First-principles data

We ran DFT-PBEsol on an Y-for-Ca substitution (Y_Ca) in Co-åkermanite (Ca2CoSi2O7) (1 in 8) and found that its total spin moment ms of the cell is 11 Bohr magnetons and its maximum local spin moment is 2.258 Bohr magnetons.

When an As-for-Te substitution (As_Te) (next to 3 In) in AgIn5Te8 (P-42m) (1 in 16) is calculated with DSH (remark: doubtful), the theoretical widest DOS gap near the Fermi level EF is 0.785 eV. As measured, undoped AgIn5Te8 (P-42m) has a band gap of 1.11 eV (optical).

We ran DFT-PBEsol on a neutral vacancy on the Nb sublattice (V_Nb) in NbWMoCo5 (Amm2) (32-atom cell) and found that its average outward displacement of the defect's nearest neighbors is -0.079 Å and its greatest distance moved by any host atom is 0.326 Å.

We ran PET-OMat-S (machine-learned potential) on V4Mo5(110) surface (I4/mmm) (19.4 Å film) and found that its E_surf is 2.67 J/m2.

When a sheet of CdBr2 (cadmium(II) bromide) (R-3m) (1 layer) is calculated with optB86b-vdW, the VBM depth below vacuum is 7.36 eV.

We ran PET-OMAD-S (machine-learned potential) on Zr3CP (Cmcm) and found that its volume is 16.2 Å³ per atom.

We ran DFT (r2SCAN) on neutral interstitial La (La_i) in LaZrGe (P4/nmm) (24-atom cell) and found that its electronic density of states near the Fermi level (within about 0.4 eV) is 0.863 states/eV per atom.

When Nb3V2Tl (Cmmm) is calculated with PET-OMat-S (machine-learned potential), the Hill shear modulus is 44.59 GPa, the Hill Young's modulus EH is 121.6 GPa, the ω_max(Γ) of the simulation cell is 247.9 cm^-1, the enthalpy of mixing ΔH_mix from the Cmmm end members V5Tl and Nb5Tl is 72.78 meV per atom, the Poisson's ratio from the Hill-averaged bulk and shear moduli is 0.364 and the longitudinal wave speed cL in a polycrystal is 4.751 km/s.

When Mo4C3(11-20) surface (R3m) (6.0 Å film) is calculated with DFT (r2SCAN), the E_surf is 2.62 J/m2.

We ran DFT-PBEsol on RuCo4Ni2(100) surface (I4mm) (6.3 Å film) (remark: doubtful: the cells may differ in a second way, such as a distortion that only some of them made, so their differences needn't come from the stated change) and found that its total magnetic moment per atom is 1.20 μ_B/atom.

When La4BiSb2Te (P-1) is calculated with DFT (r2SCAN), the volume is 35.4 Å³ per atom.

When Ni substituting for B in CuBS2 (I-42d) (1 in 10) is calculated with r2SCAN+rVV10, the theoretical widest DOS gap near the Fermi level EF is 1.546 eV and the theoretical energy gap between occupied and unoccupied states is 0.000 eV. In the lab, CuBS2 (I-42d) shows an optical gap of 3.61 eV (at an unstated temperature, by diffuse reflectance, on a powder).